r²SCAN predicts that HfCo2 (Fd-3m) (on the lattice of TiCo2) has a computed band gap of 0.0 eV. HSE06@PBE gives a free-standing 2D crystal of ZrSe2 (uniaxial strain of +6% in the sheet plane, transverse to the shortest primitive vector, no Poisson relaxation) a computed band gap of 1.4 eV. LDA predicts that SbAlO3 (No. 99) has a computed band gap of 1.0 eV. LDA predicts that a free-standing 2D crystal of Bi2Te3 (biaxially strained in plane by +2.25%) has a computed band gap of 0.8 eV. Measurements on unstrained BaZr0.5Sn0.5O3 (alloy, Pm-3m) find a band gap of 4.2 eV (UV-vis diffuse reflectance at room temperature). RPBE predicts that Ba2ZrSnO6 (Fm-3m) (on the lattice of Ba2TiSnO6) has a computed band gap of 4.3 eV. PW91 predicts that Co3NiSi8 (Pm-3m) has a computed band gap of 0.0 eV. GGA-PBE gives NiFe (No. 187) (under uniaxial strain of -0.8% in the [1-100] direction) a computed band gap of 0.0 eV. GGA-PBEsol predicts that NaLaSn2O6 (I-42m) (-2% biaxial strain in the (110) plane) has a computed band gap of 2.2 eV. rev-vdW-DF2 gives α-Hg2MoO4 (C2/c) (+0.8% uniaxial strain along [001]) a computed band gap of 1.6 eV. GGA-PBEsol predicts that CoPtNi2Si4 (No. 6) (under uniaxial strain of +1% in the [001] direction) has a computed band gap of 0.0 eV. GGA-PBEsol predicts that TiSi2O6 (No. 21) (+4.5% [001]/[100] shear strain) has a computed band gap of 4.1 eV. GGA-PBE gives a sheet of Zr2PtSe6 a computed band gap of 0.7 eV. GGA-PBE predicts that Ti4In2NO (No. 164) has a computed band gap of 0.0 eV. vdW-DF-C09 predicts that LaTiO2S (P4/mmm) has a computed band gap of 0.0 eV. revTPSS gives Ge4C (No. 119) a computed band gap of 0.0 eV. HSE06@PBE gives Hf4SnGeSi2O16 (No. 115) a computed band gap of 5.6 eV. GGA-PBE gives TiPtS4 (No. 10) a computed band gap of 0.3 eV. LDA gives Hf4ZrN5 (No. 166) (at 6 GPa) a computed band gap of 0.0 eV. Experimentally, GeO2 (P42/mnm) has a band gap of 4.68 eV (rutile, 10 K, optical absorption). r2SCANh predicts that rutile GeO2 has a computed band gap of 3.3 eV. HSE06@PBE predicts that Ga2SeS (No. 187) (under uniaxial strain of -1% in the [1-100] direction) has a computed band gap of 1.9 eV. Experiment gives Ni3Sn (P63/mmc) a band gap of 0 eV (metallic, no gap). revPBE predicts that Ni3Sn (No. 225) has a computed band gap of 0.0 eV. HSE06@PBE gives BeCd2HgS4 (No. 6) a computed band gap of 1.9 eV. When Al0.8Ga0.2Sb (alloy, F-43m) is measured, the band gap is 1.49 eV (300 K, cast ingot, p-type 8.6e17 to 2.8e18 cm-3, optical). GGA-PBE predicts that GaAl4Sb5 (No. 160) (biaxial ε∥ = +0.75%, (0001) plane) has a computed band gap of 0.4 eV. rev-vdW-DF2 predicts that MgSnO2 (P4mm) has a computed band gap of 1.5 eV.